Simulation summary

Crystal, Symmetry, Case, Functional, Theoretical smallest direct gap [eV], measured
Lu₇InO₁₂, Pm, -, r2SCAN meta-GGA, 2.969, -
PbO, I4/m, +1.2% shear strain between [100] and [001], HISS, 2.711, "unstrained PbO (P4/nmm): smallest direct gap = 2.84 eV (300 K, optical absorption)"
In2Al3N5, R-3m, at 2.5 GPa, HSE06 hybrid DFT, 3.728, -
AgAl₃As₂Te₂, P4̄m2, -, B3PW91, 2.100, -
Mg4CdS5, I-4m2, -, r2SCAN meta-GGA, 3.255, -
Al₂Se₂Te, I4₁md, "-4.5% uniaxial strain along [100], other dimensions held", HSE06 hybrid DFT, 3.163, -
B3 calcia, -, -, HSE12s, 5.577, "CaO (NaCl type, Fm-3m): smallest direct gap = 6.88 eV (single crystal, 2 K, direct gap at X point)"
paraelectric barium aluminum oxide, -, -1.5% uniaxial strain along [0001], B1WC, 5.582, "BaAl2O4 (P63): optical gap = 6.5 eV (roughly, at 10 K, by ultraviolet excitation spectroscopy, on a powder)"
zinc-blende aluminum monophosphide, -, +1% uniaxial strain along [110], DD-r2SCANH, 4.463, unstrained AlP (F-43m): smallest direct gap = 3.62 eV
15R-carborundum, -, at 20 GPa, DFT (PBEsol), 3.167, "SiC (cubic, F-43m) at ambient pressure: smallest direct gap = 6.0 eV (300 K)"
alpha-PbO2-type tin(IV) oxide, -, "+2.4% biaxial strain in the (001) plane, other dimensions held", HSE06 hybrid DFT, 2.617, "SnO2 (Pbcn): band gap = 3.74 eV (film, optical transmission)"
Mg3ZnO4, P4/nmm, "-2.25% biaxial strain in the (001) plane, other dimensions held", vdW-DF-cx, 3.669, -